Simulation summary

crystal & space group & system & experiment & method & remark & result \\
\hline
Li₄GeCO₆ & C2, monoclinic & - & - & r2SCAN+rVV10 & - & E_f -2.02 eV/atom \\
AsSb₃Se₃Te₃ & Cm, monoclinic & - & - & PBE+D3(BJ) & doubtful: the gap is so narrow that the bands may be crossed or inverted & calculated bandgap 0.07 eV \\
Ti₃Nb₃Al₂C₄ & P3m1, trigonal & - & - & SevenNet-l3i5 (machine-learned potential) & - & V/N 13.2 Å³/atom \\
SrSc₂NbO₆ & R32, rhombohedral & - & - & DFT (PBEsol) & - & length of lattice vector a 5.630 Å; length of lattice vector c 13.68 Å; crystal density 4.863 g/cm3; mean NN distance 2.001 Å; distance from scandium to the closest atom in its first coordination shell 1.987 Å; d_max from Sc to its first coordination shell 2.224 Å \\
Bi₃SbS₃Te₃ & - & 2D sheet, biaxial strain ε_∥ = -2% & - & DFT (PBE) & - & direction-averaged hole mass m_h (harmonic mean) 0.323 m_0; E_strained − E_unstrained 6.611 meV/atom; mean in-plane 2D stress (positive = tensile) -1.776 N/m \\
Al₂PBr & R3̄m, rhombohedral & under 1.5 GPa & - & DFT (PBE) & - & N(E) within ~0.2 eV of E_F 0.431 states/eV per atom \\
ThCr2Si2-type SrPd₂Sb₂ & - & biaxially strained by +0.75% in the (001) plane & - & DFT (PBEsol) & - & N(E) within ~0.2 eV of E_F 0.371 states/eV per atom; E_strained − E_unstrained 0.874 meV/atom; mean in-plane normal stress in the tension-positive convention 0.779 GPa \\
Mg2LaTe3F & P-6m2 & - & - & PET-MAD-S 1.6 (machine-learned potential) & - & K_0 56 GPa \\
Cd₂SSe & P4̄m2, tetragonal & - & - & DFT (PBEsol) & - & V/N 26.5 Å³/atom \\
spinel cadmium thioaluminate & - & - & CdAl2S4 (tetragonal, I-4): band gap 4.2 eV (approximate) & PBEsol+D3 & - & calculated bandgap 2.49 eV \\
W₂CrAlN₂ & P4mm, tetragonal & biaxially strained by -0.5% in the (001) plane & - & SevenNet-0 (machine-learned potential) & doubtful: it relaxed to a cell whose proportions differ from the given one's by over 8% & V/N 10.7 Å³/atom \\
LaMnPS & P4/nmm, tetragonal & - & - & PW91 & - & N(E) within ~0.2 eV of E_F 0.476 states/eV per atom; spin polarization near E_F -2.28 %; highest spin magnetic moment among all atomic sites 1.737 Bohr magnetons \\
Co₂Ni₂SnSi₇ & Fmm2, orthorhombic & - & - & GFN1-xTB (tight binding) & - & V/N 14.4 Å³/atom \\
α-Ti & P63/mmc & +1% biaxial strain in the (0001) plane & - & GFN1-xTB (tight binding) & without LO-TO splitting & maximum zone-center phonon frequency (no LO-TO splitting) 302 cm⁻¹ \\
Pb₃Se₂Te & Immm, orthorhombic & -1.6% uniaxial strain parallel to [010] & - & DFT (PBE) & - & d_max from Pb to its first coordination shell 3.265 Å; mean transverse normal strain 0.128 % \\
Ge₅Si₃ & P3m1, trigonal & uniaxial ε_[11̄00] = +1.6%, ε_⊥ = 0 & - & DFT-LDA & doubtful: the gap is so narrow that the bands may be crossed or inverted & calculated bandgap 0.04 eV \\
W₃SnSe₅Te₃ & Pm, monoclinic & - & - & PBE+D3(BJ) & - & E_f -0.16 eV/atom \\
Ni₃Sb & R3̄m, rhombohedral & - & Ni3Sb (Pmmn): volume 13.02 Å³/atom (diffraction) & DFT (PBE) & - & V/N 14.7 Å³/atom \\
Zr4C3N & Pm-3m & - & - & DFT (PBEsol) & - & V/N 12.5 Å³/atom \\
Al₂PAs & R3m, rhombohedral & biaxially strained by -1.2% in the (112̄0) plane & - & DFT (PBEsol) & without LO-TO splitting & maximum zone-center phonon frequency (no LO-TO splitting) 427 cm⁻¹ \\
SnSSe & P3̄m1, trigonal & - & - & r2SCAN+rVV10 & - & V/N 24.7 Å³/atom \\
zinc-blende GaN & F-43m & - & band gap 3.3 eV (cubic) & hybrid DFT (HSE06) & - & calculated bandgap 3.05 eV \\
Y₂AuAgSb₄ & P4̄m2, tetragonal & - & - & PET-OMat-S (machine-learned potential) & without LO-TO splitting & maximum zone-center phonon frequency (no LO-TO splitting) 152 cm⁻¹ \\
MoVS2Te2 & P3m1 & +1.5% uniaxial strain along [1-100], other dimensions held & - & PBE+D3(BJ) & - & calculated bandgap 0.00 eV \\
Ca₃In₂ & P4/mbm, tetragonal & - & - & DFT (PBE) & - & V/N 32.1 Å³/atom \\
Cd3HgSTe3 & Ima2 & - & - & revPBE+D3 & - & E_f -0.34 eV/atom \\
LuAgPF & R3m & - & - & PET-MAD-S 1.6 (machine-learned potential) & - & E_f -1.72 eV/atom \\
MgZn₂O₃ & Cm, monoclinic & biaxially strained by -1.2% in the (100) plane & - & SevenNet-0 (machine-learned potential) & - & E_strained − E_unstrained 1.954 meV/atom; mean in-plane normal stress in the tension-positive convention -2.115 GPa \\
ZrWO5 & Pm & +2% biaxial strain in the (001) plane, other dimensions held & - & DFT (PBEsol) & - & calculated direct band gap 0.960 eV \\
SrNi₅In & Pnma, orthorhombic & - & - & DFT (PBE) & - & highest spin magnetic moment among all atomic sites 0.360 Bohr magnetons \\
Ni₃SeO₆ & R3, rhombohedral & - & - & PBE+U & not the ground state & net spin moment 0.60 μB per atom \\
AlGa3Sb3As & Cm & - & - & DFT (PBEsol) & without LO-TO splitting & maximum zone-center phonon frequency (no LO-TO splitting) 344 cm⁻¹ \\